Computed values

## ordered W0.5Mo0.5O3 (No. 25), uniaxially strained by +1.5% along [001]
HSE06@PBE results
calculated band-gap energy: 1.8 eV

## tin rhenium sulfide SnReS4 (No. 156)
rev-vdW-DF2 results
density ρ: 5.836 g/cm3
mean nearest-neighbour distance: 2.491 Å
a-axis lattice constant: 3.525 Å
lattice constant c: 11.45 Å
Re-site bond length averaged over the 6 nearest neighbours: 2.432 Å

## Ge7S3Se4 (No. 160), R3m site ordering, fraction of unlike pairs = 43%
PBE results
ΔE relative to the R3m ordered structure (29% unlike pairs): -0.051 meV per atom

## ordered Rb0.5Na0.5H (No. 123)
TPSS results
calculated smallest valence-to-conduction band gap at the same k-point: 2.430 eV

## GeSi4C4Sn (No. 156), +2% (10-10) biaxial strain
optB88-vdW results
density of states within about 0.2 eV of the Fermi energy: 0.133 states/eV per atom

## Nb3P (I-42m), at 20 GPa
WC results
remark: doubtful: the average over energy may be far from the value at the Fermi level itself, and can even change the other way
density of states within about 0.4 eV of the Fermi energy: 0.792 states/eV per atom

## lead calcium zirconium oxide PbCaZr2O6 (No. 160)
HSE06@PBE results
calculated smallest valence-to-conduction band gap at the same k-point: 5.829 eV

## In2Ga3PAs4 (No. 160)
PBEsol results
volume per atom: 24 Å³/atom

## cadmium nickel tin oxide CdNi3Sn4O12 (No. 204)
r2SCAN results
magnetization M: 0.3 μ_B/atom

## WMoCo5Ir intermetallic (No. 38)
PBEsol results
magnetization M: 0.2 μ_B/atom

## Cs2K3CuO2Te (No. 115)
PBEsol results
lowest q = 0 optical phonon frequency ν_opt (minus sign if imaginary): 23.07 cm-1

## magnesium manganese oxide MgMnO3 (No. 221)
PBE results
density ρ: 4.161 g/cm3
mean nearest-neighbour distance: 2.005 Å
a-axis lattice constant: 3.703 Å
Mn-site bond length averaged over the 6 nearest neighbours: 1.852 Å

## cesium iron manganese oxide Cs5Fe2MnO6 (No. 122)
PBE+U results
E_form: -1.5 eV per atom

## ZrO2 (P42/nmc)
LDA results
volume per atom: 11 Å³/atom
experimental value: volume 11.16 Å³/atom (diffraction)

## Zr2N2O (No. 9)
MACE-MPA-0 (machine-learned potential) results
volume per atom: 13 Å³/atom

## LaMnGa2 intermetallic (No. 123), +2.4% (001) biaxial strain
PBEsol results
a-axis lattice constant: 3.360 Å
lattice constant c: 6.902 Å
density ρ: 7.102 g/cm3
mean nearest-neighbour distance: 2.785 Å
shortest Mn nearest-neighbour distance: 2.712 Å
largest Mn–ligand distance in the first coordination shell: 2.712 Å

## diamond-cubic Ge (No. 227)
LDA results
volume per atom: 22 Å³/atom
experimental value: volume 22.64 Å³/atom (298 K, diffraction)

## AuCu2Cl3 (P3m1)
LDA results
volume per atom: 19 Å³/atom

## lithium tantalum oxide LiTa2O5 (No. 59)
PBE+D3(BJ) results
density of states within about 0.4 eV of the Fermi energy: 0.127 states/eV per atom

## niobium oxide Nb2O5 (No. 59)
PET-OMat-S (machine-learned potential) results
volume per atom: 15 Å³/atom
experimental value: Nb2O5 (C2/c): volume 11.91 Å³/atom (diffraction)

## Na2MnCoAs2 (P-4m2), +1.6% biaxial strain in the (110) plane
PBE results
remark: doubtful
magnetization M: 0.3 μ_B/atom

## RuCo2Si6 (P-3m1), +2% biaxial strain in the (11-20) plane
PBEsol results
volume per atom: 13 Å³/atom

## ordered Sr0.5Ca0.5Te (No. 123)
PBEsol+D3 results
c13: 14.03 GPa
c33: 108.4 GPa
c44: 19.19 GPa
Hill-averaged Poisson ratio: 0.249
vL (polycrystal): 4.130 km s⁻¹
transverse acoustic velocity vT in polycrystalline form: 2.387 km s⁻¹

## SnGe2Si3N8 (No. 6)
PBE results
remark: doubtful
hole eff. mass (directional harmonic avg.): 1.721 m_e